Computed values

HfZr2Cu (P4/mmm), +1.6% biaxial strain in the (001) plane | rMS-RPBEl | average volume per atom: 20.2 Å³/atom
Y2Au2Ga (Cmmm) | rev-vdW-DF2 | average volume per atom: 22.0 Å³/atom
ordered Ba0.5Ca0.5AuZn (P-3m1) | r2SCAN meta-GGA | average volume per atom: 24.7 Å³/atom
Os3As2 (P-3m1) | HSE06 hybrid DFT | average volume per atom: 15.3 Å³/atom
MgMoN2 (P63/mmc), +4.5% biaxial strain in the (10-10) plane | HSE06 hybrid DFT | average volume per atom: 10.2 Å³/atom; vs measured: unstrained MgMoN2 (P63/mmc): volume 9.68 Å³/atom (298 K, diffraction)
Lu2MnNi3Ge4 (C222) | r2SCAN meta-GGA (remark: doubtful: a missing or small moment may come from starting with too little spin, or none) | average volume per atom: 15.4 Å³/atom
Sn6SiC (P3m1) | HSE06 hybrid DFT | average volume per atom: 28.1 Å³/atom
Cs2K2OAt2 (I4/mmm) | SG4 | average volume per atom: 41.9 Å³/atom